First-principles data

Formula, Symmetry, Case, Method, Conduction band minimum below the vacuum level [eV], experiment
(010)-oriented ordered SnS0.5Te0.5 surface, "Cm, monoclinic", 4.3 Å thick layer, DFT (PBEsol), 3.7, -
InGaPSb, R3m, "(11-20) surface, 4.2 Å film", PBE+D3(BJ), 3.7, -
BAlP2, R3m, "(11-20) surface, 8.8 Å film", DFT (PBEsol), 4.7, -
orthorhombic GeS, "Pnma, orthorhombic", "2D form, 2 monolayers", HSE06@PBE, 3.2, GeS (Pnma): electron affinity 4.11 eV (photoemission ionisation energy minus band gap)
(010)-oriented As2GeMg surface, "Pna21, orthorhombic", 12.6 Å thick layer, PBE+D3(BJ), 4.1, -
(10-10)-oriented Mg2S3Sn surface, "P-3m1, trigonal", 13.1 Å thick layer, DFT (PBEsol), 3.2, -
(0001)-oriented hexagonal-diamond Ge surface, "P63/mmc, hexagonal", H-terminated 6.7 Å slab, DFT (PBE), 4.2, -
InAl2P2As, P3m1, "(11-20) surface, 6.0 Å film", HSE06@PBE, 4.7, -